DFT results

1. trigonal GeSi5 [P3m1], +2.25% biaxial strain parallel to (0001): LDA calculated band gap E_g 0.29 eV
2. tetragonal GaBP2 [P-4m2], using the AlBP2 cell parameters: PBEsol calculated band gap E_g 0.15 eV
3. hexagonal Ti5Zr [P-6m2]: PBEsol calculated band gap E_g 0.00 eV
4. monoclinic ordered Sn0.25Si0.75O2 [C2/m], ordered variant in C2/m: r2SCAN calculated band gap E_g 4.41 eV
5. trigonal AgPtRu2 [P3m1]: WC calculated band gap E_g 0.00 eV
6. trigonal ordered AlP0.5As0.5 [P3m1]: GW (G0W0 from PBE) calculated band gap E_g 2.39 eV
7. GeBi2Sb2Se7 [P3m1]: LDA (remark: doubtful: the gap is so narrow that the bands may be crossed or inverted) calculated band gap E_g 0.03 eV
8. 6H-cadmium diiodide [P3m1]: rVV10 calculated band gap E_g 1.99 eV; vs lab value: CdI2 (P63mc): band gap = 3.47 eV (an indirect gap, at an unstated temperature, from the absorption edge)
9. rhombohedral LaRbS2 [R-3m], -0.8% axial strain in the [0001] direction: PBEsol calculated band gap E_g 2.52 eV; vs lab value: LaRbS2 (R-3m): band gap = 3.84 eV (doped, band edge in photoluminescence excitation)
10. Co3Ni3Sn4S4 [Cm], +1.6% biaxial strain in the (001) plane, other dimensions held: PBEsol calculated band gap E_g 0.00 eV
11. trigonal ordered ZnS0.5Se0.5 [P3m1], +2% biaxial strain parallel to (0001): GW (G0W0 from PBE) calculated band gap E_g 2.40 eV
12. hexagonal MoNbSe4 [P-6m2]: WC calculated band gap E_g 0.00 eV
13. Hf2SSe3, sheet, +6% biaxial strain in its plane: PBEsol calculated band gap E_g 1.13 eV
14. monoclinic AsB3O6 [C2], +1% axial strain in the [001] direction: HSE06@PBE calculated band gap E_g 6.12 eV
15. trigonal ReW2NbSe8 [P3m1]: LDA calculated band gap E_g 0.00 eV
16. rhombohedral ordered SnS1.75Se0.25 [R3m], -1.6% biaxial strain parallel to (10-10): LDA calculated band gap E_g 0.58 eV
17. tetragonal Hg2CuMn [P4/mmm]: PBE calculated band gap E_g 0.00 eV
18. GeBi2Te4, sheet, +1% biaxial strain in its plane: r2SCAN calculated band gap E_g 0.61 eV
19. LuAlO3 [Cm]: PBE calculated band gap E_g 3.61 eV
20. monoclinic ordered In0.125Ga0.625Al0.25P [Cm]: PBE calculated band gap E_g 1.17 eV
21. Sn2GeSe6, sheet: PBE calculated band gap E_g 0.50 eV
22. cubic AgPt7 [Fm-3m]: PBEsol calculated band gap E_g 0.00 eV
23. orthorhombic Ga3PAs2 [Imm2]: PBE0@PBE calculated band gap E_g 2.37 eV
24. cubic sodium monoxide [Pn-3m], external pressure of 2 GPa: LDA calculated band gap E_g 0.70 eV
25. orthorhombic YSbO4 [Cmmm], external pressure of 7.5 GPa: PBE+SOC calculated band gap E_g 1.51 eV
26. WTiS3Se [P3m1]: r2SCAN calculated band gap E_g 0.00 eV
27. Ge3Si3N8 [Pm]: PBE0@PBE calculated band gap E_g 5.62 eV
28. trigonal ordered CdS0.25Se0.75 [P3m1]: MS2 calculated band gap E_g 0.99 eV
29. rhombohedral Al2BiScO6 [R3]: PBEsol calculated band gap E_g 2.90 eV
30. orthorhombic VLiCs2S4 [Fddd], +2.4% strain along [010], no Poisson relaxation: PBE calculated band gap E_g 1.65 eV
31. orthorhombic ordered In0.25Sc0.75N [Cmmm]: PBE0 calculated band gap E_g 2.58 eV
32. cubic perovskite strontium titanium trioxide, using the BaTiO3 cell parameters: PBEsol calculated band gap E_g 1.73 eV; vs lab value: unstrained SrTiO3 (Pm-3m): band gap = 3.2 eV (powder, photoelectrochemical photocurrent spectrum)